Computed values

compound, symmetry, system, theory, remark, result, measured
Ni₃Fe intermetallic, R3̄m, under biaxial strain of +1.5% in the (0001) plane, PBE, -, DOS near EF (about ±0.2 eV) 1.200 states/eV per atom; average Fermi velocity 2.685 10⁵ m/s; electron spin polarization in an energy window around EF -69.28 %; highest spin moment of any atom 2.508 μ_B, "unstrained Ni3Fe (Cu3Au type (L1_2), Pm-3m): ordered moment = 2.97 μB (for Fe, 298 K, neutron diffraction and magnetization)"
Pt3Cu, P-6m2, -, PBEsol, -, density 18.84 g/cc; average nearest-neighbor distance 2.652 angstrom; a 2.706 angstrom; c 9.017 angstrom; average distance from the Pt site to its 12 nearest neighbors 2.743 angstrom, -
Pb₂SbI, P3m1, -, HSE06, -, calculated bandgap energy 0.55 eV, -
Mg4Hf2SiGeN8, P1, -, PBEsol, -, electron effective mass 0.32 mₑ, -
Ge₂HfN₄, Cc, under biaxial strain of +0.5% in the (100) plane, B3LYP, -, calculated bandgap energy 3.04 eV, -
BaGaGeH, P3m1, with the lattice vectors of SrGaGeH, PBEsol, doubtful, average nearest-neighbor distance 2.121 angstrom, -
cubic ZnS, -, -, Stillinger-Weber (force field), -, longitudinal wave velocity of the polycrystalline aggregate 5.137 km s⁻¹; aggregate shear-wave velocity VS 2.309 km s⁻¹; θD from the mean sound velocity 286.9 K, "longitudinal speed of sound = 5.31 km/s (sphalerite), transverse speed of sound = 2.78 km/s (from the shear modulus and density), Debye temperature = 315 K (zincblende)"
BaSi₂ (barium silicide), P6/mmm, -, PBE+D3, -, atomic volume 24.5 A^3/atom, volume = 26.87 Å³/atom (diffraction)